Formula  Space group  System  Functional  Remark  Result  measured
TaNbCN  No. 160  neutral vacancy on the C sublattice (V$_\text{C}$), 28-atom cell, from the pure elements  MACE-MPA-0 (machine-learned potential)  -  E$_{f}$ 0.7 eV  -
bcc tantalum (001) surface  -  4.9 Å film  r2SCAN meta-GGA  -  DOS within ~0.2 eV of E$_{F}$ 0.709 states/eV per atom  -
Al$_{5}$GaSb$_{6}$ (010) surface  No. 8  19.8 Å film  HSE06@PBE  -  calculated E$_{g}$ 1.2 eV  -
AgCuSn  No. 139  -  r2SCAN meta-GGA  -  lattice parameter a 4.184 Å; cell parameter along the c axis 12.62 Å  -
Hg$_{5}$Se$_{4}$Te (100) surface  No. 119  8.8 Å film  GGA-PBEsol  -  CBM depth below vacuum 4.7 eV  -
Hf$_{3}$CN$_{2}$  No. 139  neutral O interstitial (O$_\text{i}$), 30-atom cell  GGA-PBE  -  DOS within ~0.4 eV of E$_{F}$ 0.213 states/eV per atom  -
3R-tungsten disulfide  -  Mo atom occupying a W lattice site (Mo$_\text{W}$), 1 in 16  PET-OMat-S+D3(BJ) (machine-learned potential)  -  energy of substitution -0.2 eV  -
BiSb$_{5}$Te$_{9}$  No. 1  neutral vacancy on the Te sublattice (V$_\text{Te}$) (site 6 of 9), 30-atom cell, from the pure elements  r²SCAN+D3(BJ)  -  E$_{f}$ 1.7 eV  -
Ga$_{2}$TeSe  No. 164  -  PBE+D3(BJ)  -  calculated largest gap near E$_{F}$ 0.409 eV; calculated energy gap between occupied and unoccupied states 0.409 eV  GaTe0.5Se0.5 (alloy, monoclinic, C2/m): band gap = 1.8 eV (nanostructure, photoluminescence)
CaB6  Pm-3m  Na substituting for Ca, 1 in 4  r²SCAN+D3(BJ)  -  calculated energy gap between occupied and unoccupied states 0.000 eV  -
Bi8O8TeSe3  C2/m  -  SevenNet-l3i5 (machine-learned potential)  -  Hill shear modulus 25.63 GPa; polycrystalline Young's modulus (Hill) 69.05 GPa; largest normal-mode wavenumber at the simulation cell's Brillouin-zone center 458.7 cm-1; excess enthalpy over a mechanical mixture of I4/mmm Bi$_{2}$O$_{2}$Se and I4/mmm Bi$_{2}$O$_{2}$Te 0.977 meV/atom; Poisson's ratio (Hill) 0.347; longitudinal sound speed in the polycrystalline material 3.445 km s⁻¹  -
Mg$_{2}$ZnO$_{3}$ (010) surface  No. 71  6.3 Å film  GGA-PBEsol  -  mean nearest-neighbor separation 2.099 Å; extent of the slab's atomic coordinates along the surface normal 4.297 Å; minimum atomic pair distance r$_{min}$ 2.074 Å  -
SrCu$_{2}$Sb$_{2}$  No. 129  Bi atom occupying a Sb lattice site (Bi$_\text{Sb}$) (5-fold site), 25% Bi  GGA-PBEsol  -  lattice parameter a 4.556 Å; cell parameter along the c axis 10.73 Å; average distance from the impurity site to the 5 nearest atoms 2.698 Å; change in average atomic volume 2.309 %  -
wurtzite aluminum nitride  No. 186  Sn atom occupying an Al lattice site (Sn$_\text{Al}$), 1 in 24  mBJ  -  net μ$_{spin}$ per cell 1 μ_B; maximum site-projected spin moment 0.175 μ_B  -
SnSiO$_{4}$  No. 113  neutral Sn-on-Si antisite (Sn$_\text{Si}$), 24-atom cell, from the pure elements  GGA-PBE  -  E$_{f}$ 3.3 eV  -
InAl$_{3}$C$_{3}$  No. 187  As atom occupying a C lattice site (As$_\text{C}$) (4-fold site), 1 in 12  DFT-LDA  -  DOS within ~0.4 eV of E$_{F}$ 0.242 states/eV per atom  -
FeRu$_{3}$ (0001) surface  No. 194  8.3 Å film  DFT-LDA  doubtful  calculated E$_{g}$ 0.0 eV  -
HfTiS4  P-3m1  Sc substituting for Ti, 1 in 4  GGA-PBEsol  -  calculated largest gap near E$_{F}$ 0.375 eV; calculated energy gap between occupied and unoccupied states 0.000 eV  -
MnCo  No. 221  -  optB86b-vdW  -  calculated E$_{g}$ 0.0 eV  -
PdPt$_{3}$Ge$_{2}$Si$_{2}$  No. 6  -  GGA-PBEsol  -  DOS within ~0.4 eV of E$_{F}$ 0.252 states/eV per atom; excess enthalpy over a mechanical mixture of Pmc21 Pt$_{2}$GeSi and Pmc21 Pd$_{2}$GeSi -4.580 meV/atom  -
Hf$_{3}$TiN$_{4}$  No. 221  neutral vacancy on the Ti sublattice (V$_\text{Ti}$), 32-atom cell, from the pure elements  MACE-MPA-0 (machine-learned potential)  -  E$_{f}$ 1.7 eV  -
Bi$_{2}$Sb$_{2}$Se$_{3}$Te$_{3}$  No. 8  neutral Te-on-Bi antisite (Te$_\text{Bi}$) (next to 3 Se and 3 Te), 30-atom cell, from the pure elements  rev-vdW-DF2  doubtful: it includes the strain energy of another functional's geometry  E$_{f}$ 1.2 eV  -
NiAl$_{2}$ (11$\bar{2}$0) surface  No. 164  7.0 Å film  GGA-PBEsol  -  mean nearest-neighbor separation 2.389 Å; extent of the slab's atomic coordinates along the surface normal 5.638 Å; minimum atomic pair distance r$_{min}$ 2.331 Å  -
TaMoSe$_{4}$  No. 187  -  vdW-DF-C09  -  DOS within ~0.4 eV of E$_{F}$ 0.365 states/eV per atom  -